DFT results

Crystal  Symmetry  System  Theory  Remark  Mean atomic volume [Å³/atom]  measured
HfGeO4 (hafnium germanate)  P-42_1m  -  r2SCAN  -  10.8  HfGeO4 (I41/a): volume 10.34 Å³/atom (diffraction)
Fe2Mo2NiSi4  P3m1  -  PBE  -  14.1  -
AlAs2FeO6  R3m  -  PBEsol  -  12.1  -
AlIn3NSb3  Pmm2  under biaxial strain of +1% in the (001) plane  PBE  -  29.0  -
AgCl6Cs2La  Fm-3m  -  PET-OMat-S (machine-learned potential)  -  34.1  -
HfLi2Ta  Pmm2  -  SevenNet-l3i5 (machine-learned potential)  -  18.8  -
KLiTe  P4/nmm  under biaxial strain of -1.5% in the (001) plane  PET-OMAD-S (machine-learned potential)  -  28.6  unstrained KLiTe (P4/nmm): volume 30.12 Å³/atom (diffraction)
AsB2N  P3m1  -  PBE  -  10.0  -
B4N6ScY  Cm  -  PBEsol  -  8.1  -
HfSiO4 (hafnium silicate)  R-3m  -  PBEsol  -  9.2  HfSiO4 (I41/amd): volume 10.73 Å³/atom (diffraction)
MoN2W  P3m1  -  PET-OMAD-S (machine-learned potential)  -  11.5  -
Al2GaInO6  R3  -0.8% [0001] uniaxial strain  PBE  -  10.1  -
Cr2S3  R-3  -  CHGNet 0.3.0 (machine-learned potential)  -  17.5  -
CaNi4S8  R-3m  -  PET-OMat-S (machine-learned potential)  not the ground state  20.0  -
Li2NbO6Sb  R-3  -  PBE  -  10.8  -
Sc3InN4  Pm-3m  -  r2SCAN  -  11.7  -
Al5GaN6  P3m1  -  LDA  -  10.5  -
Co3Fe  Pm-3m  -  EAM (force field)  -  11.3  -
AuBiTe2  P3m1  -  PBE  -  37.5  -
MoReS2Te2  P-6m2  -  PBE+D3(BJ)  -  20.8  -
Cd4Hg4S7Se  Pm  under biaxial strain of +0.5% in the (001) plane  Stillinger-Weber (force field)  -  25.5  -
diamond-cubic germanium  -  -  vdW-DF2  -  27.1  volume 22.63 Å³/atom (298 K, diffraction)
Cr3Si-type Nb3Rh  -  -  PET-OMAD-S (machine-learned potential)  -  16.7  volume 16.73 Å³/atom (diffraction)
Al3As6Ga4P  I-4m2  -  MACE-MPA-0 (machine-learned potential)  -  23.1  -